DFT results

With PET-MAD-S 1.6 (machine-learned potential), we obtain for CdSe (P3121) (remark: without LO-TO splitting) a top zone-centre optical mode of 197 cm^-1.
Calculations on CaSc₂In₃ (P2/m, No. 10) with hybrid DFT (HSE06) yield an electronic DOS in a window of about ±0.4 eV centered on the Fermi energy of 0.591 states/eV per atom and a frequency of the highest optical mode at Γ in the computed cell of 232.2 cm^-1.
Calculations on GaBP₂ (P-4m2, No. 115) (+1.6% strain along [100], no Poisson relaxation) with GW (G₀W₀@HSE06) yield a computed VBM–CBM gap of 1.54 eV.
Calculations on Ge₃As₄ (Fd-3m, No. 227) with DFT-PBEsol yield an atomic volume of 22.0 Å³/atom.
With DFT (LDA), we obtain for Ni4GaAs3 (P-6m2) (remark: doubtful: it includes the strain energy of another functional's geometry) a ΔHf of -0.35 eV/atom.
With DFT (LDA), we obtain for Cr₃N₂ (R-3m, No. 166) an atomic volume of 8.4 Å³/atom.
Calculations on InAl2N3 (I-4m2) (-3% uniaxial strain along [110]) with DD-r2SCANH yield a computed VBM–CBM gap of 3.39 eV.
Calculations on ZnSiP₂ (Pna2₁, No. 33) with DFT (r2SCAN) yield a min. optical phonon freq. at Γ (imag. as negative) of 88.22 cm^-1, an average ε∞ of 9.420 and a long-wavelength refractive index n∞ averaged over polarisation directions of 3.069. Measurements on ZnSiP2 (I-42d) find an electronic permittivity of 9.26 (in the basal plane, 300 K, infrared reflectivity) and a refractive index of 3.06 (at 900 nm, in the basal plane, 300 K).
With HISS, we obtain for Na2NiO2 (R-3m) (remark: doubtful: it relaxed to a cell whose proportions differ from the given one's by over 8%) a computed VBM–CBM gap of 0.71 eV.
Calculations on ordered In₀.₂Ga₀.₆Al₀.₂Sb (R3m, No. 160) with AK13 yield a computed minimum direct band gap of 0.377 eV.
Calculations on half-Heusler TiIrSb (+2.4% strain along [110], no Poisson relaxation) with DFT (r2SCAN) yield a computed VBM–CBM gap of 1.00 eV. When unstrained TiIrSb (F-43m) is measured, the optical gap is 2.4 eV (diffuse reflectance).
Calculations on Ti₃MoCuNi (I4/mmm, No. 139) (under biaxial strain of +1% in the (110) plane) with hybrid DFT (HSE06) yield a computed VBM–CBM gap of 0.00 eV.
With DFT-PBEsol, we obtain for Lu₂BiPO₈ (C2, No. 5) a CBM effective mass of 0.66 m_e.
With PET-OMAD-S (machine-learned potential), we obtain for KInS₂ (R-3m, No. 166) an atomic volume of 23.5 Å³/atom. Measurements on KInS2 (C2/c) find a volume of 27.91 Å³/atom (diffraction).
Calculations on ordered ZnS₀.₂₅Se₀.₅Te₀.₂₅ (I-42m, No. 121) (uniaxial strain ∥ [001]: -1%) with hybrid DFT (HSE06) yield a computed minimum direct band gap of 2.321 eV, an elastic strain energy of 0.435 meV per atom and a uniaxial stress (tension positive) of -0.478 GPa.
Calculations on TiMoPd (P4/nmm, No. 129) with DFT (LDA) yield an electronic DOS in a window of about ±0.2 eV centered on the Fermi energy of 0.660 states/eV per atom.
With PET-OMAD-S (machine-learned potential), we obtain for antiperovskite Sr₃PbO (under biaxial strain of +1% in the (110) plane) an elastic strain energy of 1.728 meV per atom and an average in-plane stress (σxx + σyy)/2 (tensile > 0) of 1.020 GPa.
Calculations on PdNi₂InSb (P3m1, No. 156) with AM05 yield a ΔHf of -0.29 eV/atom.
Calculations on KYIn₂Cl₆ (R3, No. 146) with DFT-PBEsol yield a bulk modulus K of 14 GPa.
Calculations on Cd₂MgZn₃Se₆ (P1, No. 1) (in the unit cell of Cd₂MgZn₃S₆) with DFT-PBEsol (remark: without LO-TO splitting) yield a top zone-centre optical mode of 377 cm^-1.
Calculations on K2NaH2F (Cm) (-2.4% biaxial strain in the (001) plane) with DFT-PBEsol yield an elastic strain energy of 3.301 meV per atom and an average in-plane stress (σxx + σyy)/2 (tensile > 0) of -1.256 GPa.
With DFT (LDA), we obtain for ordered Si₂.₅Ge₀.₅C₂ (Cm, No. 8) an atomic volume of 11.6 Å³/atom.
With DFT-PBEsol, we obtain for antiperovskite Cr₃GaN (Pm-3m, No. 221) a ΔHf of -0.37 eV/atom.
Calculations on NbW₂Mo₉ (Immm, No. 71) (under biaxial strain of +0.75% in the (010) plane) with DFT-PBEsol yield an atomic volume of 15.7 Å³/atom.
With MACE-MPA-0 (machine-learned potential), we obtain for Mg₆RuIn₂ (P-62m, No. 189) a GH of 20.47 GPa, an E_Hill of 53.32 GPa, a stiffness matrix element C11 of 91.99 GPa, a stiffness matrix element C12 of 35.22 GPa, a stiffness matrix element C13 of 26.93 GPa and a stiffness matrix element C33 of 56.95 GPa.
Calculations on Rb₃RhH₆ (Fm-3m, No. 225) (uniaxial strain ∥ [110]: -2.4%) with DFT (r2SCAN) yield a min. optical phonon freq. at Γ (imag. as negative) of 76.14 cm^-1, an average ε∞ of 3.229 and a long-wavelength refractive index n∞ averaged over polarisation directions of 1.797.
Calculations on Pb₂Sn₂HgS₅ (Cm, No. 8) with DFT (r2SCAN) yield a unit-cell parameter a of 7.349 Å, a cell parameter along the b axis of 4.201 Å, a unit-cell edge length c of 16.77 Å, a mass density of 6.501 g/cm³, an average distance from each atom to its closest neighbor of 2.648 Å and a cell angle beta (conventional cell) of 91.95 degrees.
Calculations on AsSeCl (P3m1, No. 156) (under biaxial strain of +3% in the (0001) plane) with HSE06+D3 yield an atomic volume of 25.2 Å³/atom.
Calculations on PtAlSn (F-43m, No. 216) with hybrid DFT (HSE06) (remark: without LO-TO splitting) yield a top zone-centre optical mode of 223 cm^-1.
With PET-MAD-S 1.6 (machine-learned potential), we obtain for Ti3Ge (Pm-3m) a ΔHf of -0.48 eV/atom.
With PBEsol+SOC, we obtain for YCu3Sb2 (P-3m1) an electronic DOS in a window of about ±0.2 eV centered on the Fermi energy of 0.130 states/eV per atom.
Calculations on ZrHf₂S₂Se₄ (C2, No. 5) with BEEF-vdW yield an atomic volume of 26.7 Å³/atom.